Task: estimate the PBE+D3(BJ) result for a Sb_Sn center in ordered Sn0.5Ge0.5S2 (P3m1, no. 156) (1 in 4).
Answer: substitution energy 0.9 eV

Experimentally, undoped Rb2TeBr6 (Fm-3m) has an optical gap of 2.0 eV (300 K, diffuse reflectance).
Q: What does DFT-PBEsol give for a neutral Br_i center in vacancy-ordered double perovskite rubidium hexabromotellurate(IV) (36-atom cell)?
A: The calculated widest gap near the Fermi level is 0.321 eV and the calculated gap between filled and empty levels is 0.000 eV.